Formula & Space group & System & expt. & Functional & Remark & Result \\
\hline
ZrAgGa & P63/mmc & on the lattice of ZrCuGa & - & optB88-vdW & - & DOS within ~0.2 eV of E_F 0.775 states/eV per atom \\
C5H4N2O3S2 & P-1, triclinic & biaxially strained by -2.4% in the (001) plane & C5H4N2O3S2 (P-1): a = 5.833, b = 7.459, c = 9.197 Å (293 K, X-ray diffraction, on the paper's own axes) & r²SCAN+D3(BJ) & - & cell parameter a 5.635 Å; b-axis lattice constant 7.173 Å; lattice constant c 9.205 Å; density 1.994 g/cm3; mean NN distance 1.232 Å; minimum first-shell coordination distance d_min of S 1.734 Å \\
TiNbAl6 & Cmmm & - & - & PBEsol & - & DOS within ~0.4 eV of E_F 0.325 states/eV per atom; G_VRH 102.1 GPa; Hill Young's modulus E_H 239.7 GPa; polycrystalline Poisson's ratio ν (Hill average) 0.174; polycrystalline longitudinal elastic wave velocity v_l 8.019 km s⁻¹; transverse wave speed c_T in a polycrystalline solid 5.038 km s⁻¹ \\
Pt3AuBi8 & R-3, rhombohedral & - & - & r2SCAN & - & formation enthalpy -0.20 eV per atom \\
HgF & I4/mmm & - & - & HSE06+D3 & without LO-TO splitting & highest-frequency Γ mode without LO–TO splitting 360 cm-1 \\
Y3Sc2SiTe5 & C2/m, monoclinic & biaxially strained by -0.8% in the (010) plane & - & r2SCAN & - & DOS within ~0.4 eV of E_F 0.293 states/eV per atom; E_strain 1.615 meV/atom; average in-plane stress (tensile positive) -1.144 GPa \\
ordered Ge0.2Si0.8C & P3m1, trigonal & - & - & PET-MAD-S 1.6 (machine-learned potential) & - & G_VRH 170.7 GPa; Hill Young's modulus E_H 400.1 GPa; C11 458.5 GPa; C12 102.6 GPa; C13 51.60 GPa; C33 502.0 GPa \\
C16H11BrO & P21/c & at 1 GPa & - & r²SCAN+D3(BJ) & doubtful & electron band mass 7.64 mₑ \\